Calculated properties

Crystal  Symmetry  System  Theory  Remark  Result  measured
demicheleite-(Br) (bismuth thiobromide)  Pnma  r2SCAN+rVV10 optimized structure  GLLB-SC  -  calculated Eg 3.38 eV  optical gap 1.96 eV (optical absorption)
rutile-type nickelous fluoride  -  -  rVV10  in its own antiferromagnetic order  total magnetic moment per atom 0.00 μ_B/atom  -
zinc blende aluminum monophosphide  -  -  r²SCAN+D3  -  C33 139 GPa; C44 67.4 GPa; C66 67.4 GPa  -
olivine dicobalt silicate  -  -  BLYP  -  cell volume per atom 11.1 Å^3/atom  volume 10.57 Å³/atom (diffraction)
perovskite rubidium cobalt trifluoride  -  -  vdW-DF3-opt2  -  spin moment per Co atom 2.48 μ_B  RbCoF3 (phase not stated): ordered moment 3 μB (for Co, 4.2 K)
inverse spinel diiron nickel tetraoxide  Imma  -  r²SCANh  -  calculated minimum vertical gap between the valence and conduction bands 2.38 eV  -
IrGe  Pnma  -  HSE06 hybrid DFT  -  a-axis lattice constant 5.601 angstrom; b 3.468 angstrom; unit-cell edge length c 6.336 angstrom  a = 5.611, b = 3.49, c = 6.281 Å (diffraction, on the paper's own axes)
wolfram  Im-3m  -  r²SCAN, Reuss's bound at 300 K  -  bulk modulus K 315 GPa  bulk modulus 310 GPa (bcc)